Fe$_{2}$MnNi$_{2}$ in I4mm
functional: PET-OMat-S (machine-learned potential)
volume: 11 Å³/atom

NbSiC2 in P3m1, -1.2% biaxial strain in the (11-20) plane
functional: DFT (PBE)
calculated band gap: 0.0 eV

Co$_{2}$Fe$_{3}$Mn in P4/mmm
functional: PET-OMat-S (machine-learned potential)
volume: 11 Å³/atom

In3GaTe2Se2, sheet, +1% uniaxial strain in its plane, at right angles to a shortest lattice vector
functional: DFT (PBEsol)
hole mass (harmonic mean over directions): 0.233 m_e
energy relative to the unstrained cell: 0.370 meV/atom
uniaxial stress, positive in tension: 0.467 N/m

B$_{12}$LaSi in P4/mmm
functional: MACE-MPA-0 (machine-learned potential)
volume: 10 Å³/atom

Ca3In in Fm-3m
functional: DFT (PBEsol)
calculated band gap: 0.0 eV

PtSe2, sheet
functional: PBEsol+SOC
remark: without LO-TO splitting
highest zone-center phonon: 232 cm-1

ordered Hf$_{0.5}$Zr$_{0.5}$S$_{2}$ in P$\bar{3}$m1, at p = 4 GPa
functional: PBE+D3(BJ)
remark: doubtful
static dielectric constant: 34

In5P4As in I-4, at 4 GPa
functional: PBE+D3
volume: 25 Å³/atom

HfZr3N4 in P-3m1
functional: revPBE
density of states within about 0.4 eV of the Fermi level: 0.260 states/eV per atom

KSbSe2 in P2/c, +4.5% uniaxial strain along [001], other dimensions held
functional: DFT (PBE)
electron effective mass: 0.42 m_e

Ga$_{2}$Hf$_{6}$Re in P$\bar{6}$2m
functional: PET-OMat-S (machine-learned potential)
shear modulus (Hill average): 39.48 GPa
Young's modulus (Hill average): 106.2 GPa
elastic constant C11: 159.1 GPa
elastic constant C12: 91.41 GPa
elastic constant C13: 100.7 GPa
elastic constant C33: 128.2 GPa

lithium hydroxide in P4/nmm, -2% (001) biaxial strain
functional: r2SCAN+D3(BJ)
volume: 8 Å³/atom
measured: unstrained LiOH (P4/nmm): volume 9.08 Å³/atom (diffraction)

SbWAs3 in R-3c
functional: TPSS
remark: doubtful: it includes the strain energy of another functional's geometry
formation energy: 0.3 eV/atom

Mo$_{2}$N$_{3}$Zr in P$\bar{3}$m1, -1% (0001) biaxial strain
functional: DFT (PBE)
strain normal to the (0001) plane: 0.704 %

Al$_{2}$O$_{6}$SnSr in P4/mmm
functional: DFT (PBE)
density of states within about 0.2 eV of the Fermi level: 0.227 states/eV per atom

CoFeNiPt in Pmmm
functional: PET-OMat-S (machine-learned potential)
remark: without LO-TO splitting
highest zone-center phonon: 239 cm-1

H2NiO2 in P-3m1, +0.75% biaxial strain in the (0001) plane
functional: r2SCAN+rVV10
lowest optical phonon at the zone centre (negative if imaginary): 328.5 cm⁻¹

CdHgSe2 in Pmn21
functional: DFT (PBE)
lattice constant a: 4.405 Å
lattice constant b: 7.621 Å
lattice constant c: 7.207 Å
density: 6.464 g/cm³
mean distance to the nearest neighbour: 2.692 Å

HfN$_{2}$W in P$\bar{6}$m2
functional: r2SCAN meta-GGA
elastic constant C33: 634.7 GPa
elastic constant C44: 194.5 GPa
Poisson's ratio (Hill average): 0.228
longitudinal speed of sound in a polycrystal: 6.333 km/s
transverse speed of sound in a polycrystal: 3.758 km/s
elastic Debye temperature: 557.9 K

AgZr2 in I4/mmm
functional: r2SCAN meta-GGA
density of states within about 0.2 eV of the Fermi level: 0.528 states/eV per atom
mean Fermi velocity: 4.373 10⁵ m/s

In4P2BiSb in R3m
functional: MACE-MPA-0 (machine-learned potential)
shear modulus (Hill average): 14.10 GPa
Young's modulus (Hill average): 38.30 GPa
elastic constant C11: 69.02 GPa
elastic constant C12: 35.07 GPa
elastic constant C13: 33.21 GPa
elastic constant C33: 65.59 GPa

NiAs-type molybdenum mononitride in P6$_{3}$/mmc, -2% (0001) biaxial strain
functional: DFT (PBEsol)
volume: 10 Å³/atom
measured: unstrained MoN (P63mc): volume 10.01 Å³/atom (diffraction)

CoNiSi$_{4}$ in C2/m, -4.5% (010) biaxial strain
functional: GFN1-xTB (tight binding)
volume: 14 Å³/atom